DFT results

PBEsol+D3(BJ) predicts that ordered InSe0.75S0.25 in P3m1 has a lowest zone-centre optic mode frequency (negative when imaginary) of 25.21 cm-1. PET-OMAD-S+D3(BJ) (machine-learned potential) gives CaTiO3 in Pm-3m (on the lattice of SrTiO3) a Voigt–Reuss–Hill shear modulus of 102.0 GPa, a VRH-averaged elastic modulus E of 252.8 GPa, an elastic stiffness coefficient c11 of 319.8 GPa, an elastic stiffness coefficient c12 of 82.74 GPa and an elastic stiffness coefficient c44 of 92.22 GPa. In experiments on CaTiO3 (perovskite, Pnma), the shear modulus is 104 GPa (isotropic aggregate). GW (G0W0@PBE) predicts that rock-salt cesium hydride has a theoretical minimum vertical band gap of 4.179 eV. Experimentally, CsH (Fm-3m) has a band gap of 4.4 eV (at zero pressure). PBEsol gives MoTiTe4 in P4/mmm (-1.5% biaxial strain in the (001) plane) an out-of-plane strain ε⊥ for the (001) orientation of 1.615 %. r2SCAN predicts that HfTi2Si3 in Cmmm has a cell volume per atom of 15.5 Å^3/atom. LDA predicts that PdNi3 in Pmmm has a cell volume per atom of 11.2 Å^3/atom. PBE predicts that SnGeSi2O8 in Pmmm has a lowest zone-centre optic mode frequency (negative when imaginary) of -35.30 cm-1 and an ε∞ (isotropic average) of 4.061. PBE gives ZrHf4CN4 in R3m (+1% biaxial strain in the (0001) plane) an a of 3.266 Å, a lattice constant c of 39.26 Å, a mass per unit volume of 11.99 g/cm^3, a mean distance to the closest neighbouring atom of 2.283 Å, a distance from nitrogen to the closest atom in its first coordination shell of 2.260 Å and a d_max from N to its first coordination shell of 2.330 Å. LDA predicts that ordered inverse spinel magnesium orthotitanate (-4.5% biaxial strain in the (001) plane, other dimensions held) has an electron effective mass m* of 2.10 m_e. GLLB-SC predicts that GeSi2N4 in Pm (at 3 GPa) has a theoretical VBM–CBM gap of 5.92 eV. Stillinger-Weber (force field) gives Zn8S4Se3Te in P3m1 a lowest zone-centre optic mode frequency (negative when imaginary) of 30.16 cm-1. rVV10 predicts that zinc silicon nitride in P3m1 (+2% biaxial strain in the (11-20) plane) has a theoretical VBM–CBM gap of 0.42 eV. HSEsol predicts that a sheet of SnHfS2Se2 (+1.5% uniaxial strain along a shortest lattice vector) has a theoretical minimum vertical band gap of 1.008 eV. PBEsol gives ordered In0.75Al0.25N in Pm (-0.75% uniaxial strain along [010]) a theoretical VBM–CBM gap of 0.32 eV. HSE06@PBE predicts that SnHfO4 in I4_1/a (at 4 GPa) has a theoretical VBM–CBM gap of 5.00 eV. PBE predicts that CoNiAl in I4mm (+3% uniaxial strain along [110], other dimensions held) has a total magnetic moment per atom of 0.41 Bohr magnetons per atom. rev-vdW-DF2 gives CdGeTeSe in P-6m2 a formation enthalpy of -0.12 eV atom⁻¹. PBE+D3(BJ) predicts that GaPI in P-3m1 has a cell volume per atom of 24.1 Å^3/atom. PBE predicts that In5AlP6 in Immm has a density of states N(E) averaged over approximately EF ± 0.4 eV of 0.417 states/eV per atom. MACE-MPA-0+D3(BJ) (machine-learned potential) gives LaGaIn2O6 in R3 a B0 of 136 GPa. r2SCAN gives copper gallium oxide in P-6m2 (remark: doubtful: it includes the strain energy of another functional's geometry) a formation enthalpy of -1.00 eV atom⁻¹. PBEsol predicts that Pb2CGe in P-4m2 (remark: doubtful) has a lattice constant c of 6.162 Å. PW91 gives a sheet of Mg2SiSe6S (-1.5% biaxial strain in its plane) (remark: doubtful: the cells may differ in a second way, such as a distortion that only some of them made, so their differences needn't come from the stated change) an ionization potential (IP) of 5.97 eV. PBEsol gives ZrHfSr2O6 in P4/mmm (at 5 GPa) a volume strain εV of -2.728 %. LDA gives MgCaS2 in Fd-3m (remark: doubtful: it includes the strain energy of another functional's geometry) a ΔE relative to the R-3m configuration of 0.179 meV per atom. r2SCAN predicts that CdPb3Te4 in Imma has an a of 6.467 Å, a unit cell dimension b of 6.477 Å, a lattice constant c of 25.45 Å, a mass per unit volume of 7.752 g/cm^3 and a mean distance to the closest neighbouring atom of 3.098 Å. SCAN predicts that WSSe in P-6m2 has a theoretical minimum vertical band gap of 0.949 eV. Measurements on WSSe (alloy, P63/mmc) find an optical gap of 1.77 eV (1 layer, micro-photoluminescence peak). LDA predicts that a sheet of ordered ZrSe1.5S0.5 (-3% biaxial strain in its plane) has a work function φ of 5.45 eV. TPSS gives GeSi3C3Sn in P3m1 (at 3 GPa) a density of states N(E) averaged over approximately EF ± 0.2 eV of 0.170 states/eV per atom. HSE06 predicts that MgNiO2 in P3m1 has a largest local magnetic moment (spin contribution) of 1.725 μB. PET-MAD-S 1.6 (machine-learned potential) gives ordered Ga0.5Al0.5Sb in Cm (remark: without LO-TO splitting) a highest-frequency Γ mode without LO–TO splitting of 323 cm-1. PBE gives MoTiN2 in P-6m2 (-1% biaxial strain in the (10-10) plane) a density of states N(E) averaged over approximately EF ± 0.2 eV of 0.358 states/eV per atom, an average band velocity magnitude at EF of 2.083 10⁵ m/s, a strain energy of 4.409 meV per atom and an average of the two in-plane principal stresses (tension taken as positive) of -7.055 GPa.